1. Mo5Si2P in Fmmm: DFT (PBE) magnetic moment per atom 0.00 μB per atom
2. Mn2WSi in Fm-3m: DFT (r2SCAN) theoretical bandgap 0.00 eV
3. IrTeI in P21/m: hybrid DFT (HSE06) theoretical bandgap 1.38 eV
4. half-Heusler LiInSn: hybrid DFT (HSE06) theoretical bandgap 0.11 eV
5. ZnSO4 in P-1: DFT (r2SCAN) atomic volume 21.3 Å3/atom; vs measured: ZnSO4 (Pnma): volume 11.55 Å³/atom (diffraction)
6. KSrSb in Pnma: DFT (PBE) theoretical smallest valence-to-conduction band separation at the same k-point 1.35 eV
7. TlNdTe2 in R-3m: DFT (PBE) (remark: 4f moments left out) magnetic moment per atom 0.00 μB per atom
8. GaAsH2 in P213: DFT (r2SCAN) density 3.68 g/cm3, energy relative to competing phases 166 meV/atom, cohesive energy 2.66 eV/atom
9. Ti5InC4 in R-3m: DFT (r2SCAN) elastic shear modulus 140 GPa, Young's modulus 335 GPa
10. CsAuUTe3 in Cmcm: DFT (PBE) atomic volume 36.9 Å3/atom
11. MgBeH4 in I-4: DFT (r2SCAN) density 0.94 g/cm3, energy relative to competing phases 35 meV/atom, cohesive energy 2.62 eV/atom
12. (N3S4)(Br3) in P21/m: r²SCAN+D4 formation energy from the elements 0.30 eV/atom
13. Rb2SnO2F2 in I4/mmm: r²SCAN+rVV10 atomic volume 16.5 Å3/atom
14. Mn2ScNbO6 in R3: DFT (r2SCAN) formation energy from the elements -2.77 eV/atom
15. Co6Fe3Ge3O16 in C2: DFT (r2SCAN) magnetic moment per atom 0.79 μB per atom
16. ordered Rb1.5Na0.5O in Ibam: r²SCAN+rVV10 atomic volume 23.9 Å3/atom